First-principles data

Crystal & Space group & System & Functional & Remark & Result & experiment \\
\hline
NiCo2MoSi5 & Cm & - & DFT-PBEsol & - & density of electronic states g(E) within roughly 0.2 eV on either side of the Fermi level 0.156 states/eV per atom & - \\
Fe3Mn & P2/m & - & DFT-PBEsol & - & average volume per atom 10.7 A^3/atom & - \\
Co2PtSc & P4/mmm & ↑↑ spin arrangement & WC & - & total magnetic moment per atom 0.65 μB per atom & - \\
IrGe4 & P3121 & uniaxial strain ∥ [11-20]: +2% & DFT (r2SCAN) & - & average volume per atom 17.7 A^3/atom & - \\
MnPd & P4/mmm & +3% biaxial strain in the (001) plane, other dimensions held & hybrid DFT (HSE06) & not the ground state & density of electronic states g(E) within roughly 0.2 eV on either side of the Fermi level 0.306 states/eV per atom; spin polarisation in the vicinity of the Fermi level -14.76 %; largest local spin magnetic moment μ_spin 4.449 μB & unstrained MnPd (CuAuI type, P4/mmm): ordered moment 4.4 μB (for Mn, 298 K, neutron diffraction) \\
Cu3AgCo2 & P4/mmm & - & r²SCAN+rVV10 & - & density of electronic states g(E) within roughly 0.2 eV on either side of the Fermi level 0.455 states/eV per atom; spin polarisation in the vicinity of the Fermi level -43.18 %; largest local spin magnetic moment μ_spin 1.943 μB & - \\
anorpiment (arsenic trisulfide) & - & - & HSEsol & - & strong-absorption onset (α = 10 μm⁻¹) 3.249 eV; optical reflectivity at a wavelength of 589 nm 21.95 %; refractive index at 589 nm 2.763; absorption index k at 589 nm 0.000; refractive index at 193 nm 2.292; absorption index k at 193 nm 1.909 & As2S3 (amorphous): refractive index 2.4 (at 2000 nm) \\
Mo5SSe4Te5 & P3m1 & - & r²SCAN+rVV10 & - & density 7.101 g/cm³; average nearest-neighbour interatomic distance 2.619 angstrom; lattice parameter along the a axis 3.418 angstrom; lattice parameter c 33.87 angstrom; Mo-site bond length averaged over the 6 nearest neighbours 2.631 angstrom & - \\
digallium pentatelluride (Ga2Te5) & I4/m & uniaxial [100] strain of +3%, laterally clamped & evGW0@r²SCAN & - & calculated minimum direct band gap 1.975 eV & Ga2Te5 (I4/m): smallest direct gap 1.36 eV (film, optical absorption corrected for scattering) \\
Rh7Au2 & P-31m & - & hybrid DFT (HSE06) & - & density of electronic states g(E) within roughly 0.2 eV on either side of the Fermi level 0.924 states/eV per atom & - \\
Hf4CN3 & Cmmm & - & revTPSS & - & density of electronic states g(E) within roughly 0.2 eV on either side of the Fermi level 0.264 states/eV per atom & - \\
CaRhFeAsP & Imm2 & - & DFT (LDA) & doubtful: it relaxed to a cell whose proportions differ from the given one's by over 8% & density of electronic states g(E) within roughly 0.2 eV on either side of the Fermi level 0.473 states/eV per atom & - \\
Ba2ZnGa & Imm2 & - & PET-OMat-S (machine-learned potential) & - & lowest optical phonon frequency at Γ (imaginary shown as negative) 44.64 cm-1 & - \\
CoRuAcO6 & P-31m & - & DFT (r2SCAN) & - & E_form -1.87 eV atom⁻¹ & - \\
ScCuTe2 & I-42d & - & DFT-PBEsol & - & average volume per atom 29.4 A^3/atom & - \\
CrCoAl & I4mm & - & DFT (r2SCAN) & - & stiffness matrix element C13 172.1 GPa; stiffness matrix element C33 259.5 GPa; stiffness matrix element C44 188.0 GPa; Poisson's ratio (Voigt–Reuss–Hill average) 0.261; polycrystalline longitudinal elastic wave velocity vl 7.497 km/s; polycrystalline transverse sound velocity 4.265 km/s & - \\
FeAcO6Cl & P312 & - & DFT (r2SCAN) & - & average volume per atom 13.0 A^3/atom & - \\
BiInNiPd & P4mm & - & M06-SX & - & calculated band gap 0.00 eV & - \\
alpha-tantalum hemicarbide & P-3m1 & - & TPSS & doubtful: it includes the strain energy of another functional's geometry & E_form -0.67 eV atom⁻¹ & formation enthalpy -197.6 kJ/mol, or -0.6827 eV/atom (α, hexagonal, 298 K) \\
Pt3Fe2Mo & P4/mmm & -2.4% isotropic strain within the (001) plane & PBEsol+DMFT & - & max. long-lived d moment (PM state) 2.431 μB; instantaneous d-shell moment (maximum over sites) 2.714 μB & - \\
lanthanum yttrium oxide (LaYO3) & R-3 & ordered, space group R-3, 56% unlike pairs & DFT-PBEsol & - & average volume per atom 15.5 A^3/atom & - \\
Sn4Pd3 & R-3m & - & DFT (r2SCAN) & - & lattice parameter along the a axis 4.277 angstrom; lattice parameter c 28.10 angstrom; density 8.885 g/cm³; average nearest-neighbour interatomic distance 2.719 angstrom & - \\
In4AuPdLa12 & P-62m & - & BEEF-vdW & - & average volume per atom 32.6 A^3/atom & - \\
Ag2Pt5Zr & I4/mmm & - & DFT (LDA) & - & density of electronic states g(E) within roughly 0.2 eV on either side of the Fermi level 0.643 states/eV per atom & - \\
Co4MgCa & F-43m & - & DFT (LDA) & - & density of electronic states g(E) within roughly 0.2 eV on either side of the Fermi level 1.502 states/eV per atom; spin polarisation in the vicinity of the Fermi level -50.75 %; largest local spin magnetic moment μ_spin 1.253 μB; E_MCA (positive: easy axis, negative: easy plane) 0.000 meV/atom; magnetocrystalline anisotropy energy per unit volume (positive values favor an easy axis) 0.000 MJ/m³; orbital magnetic moment of the most magnetic element 0.098 μB & - \\
Ti2Mn2Ir2GaSi & C222 & spins parallel & hybrid DFT (HSE06) & - & calculated band gap 0.00 eV & - \\
In2SiO & I-42d & - & DFT-PBEsol & - & E_form -0.39 eV atom⁻¹ & - \\
IrNiCu2 & C2/m & +1% biaxial strain in the (100) plane & r²SCAN+rVV10 & - & density of electronic states g(E) within roughly 0.2 eV on either side of the Fermi level 0.945 states/eV per atom; average Fermi velocity 2.927 10⁵ m/s & - \\
CdBe2Se3 & Cc & - & hybrid DFT (HSE06) & - & average volume per atom 20.4 A^3/atom & - \\
Al2Ni2AgCu & Amm2 & - & r²SCAN+rVV10 & - & average volume per atom 12.6 A^3/atom & - \\
PdCu2F5 & C2/m & - & hybrid DFT (HSE06) & - & calculated band gap 0.00 eV & - \\
ordered Mg0.4Zn0.6S & Imm2 & uniaxial strain ∥ [010]: -1% & DFT-PBEsol & - & average volume per atom 20.4 A^3/atom & - \\